Calculated properties

Li3Tl in Fm-3m, at 3 GPa
functional: BEEF-vdW
volume: 16.8 Å³ per atom
lab value: Li3Tl (Fm-3m) at ambient pressure: volume = 18.55 Å³/atom (diffraction)

ordered CaSn0.5Ge0.5Te2 in P2/m
functional: PBEsol
mean electron effective mass: 0.19 electron masses